YbHBr (P4/nmm): theory against experiment

Lattice constant a. Calculations give 3.846 Å with DFT-HSE06. Measurements give 3.911 Å (powder, Guinier X-ray diffraction).

Lattice constant c. Calculations give 8.731 Å with DFT-HSE06. In the lab it is 7.565 Å (powder, Guinier X-ray diffraction).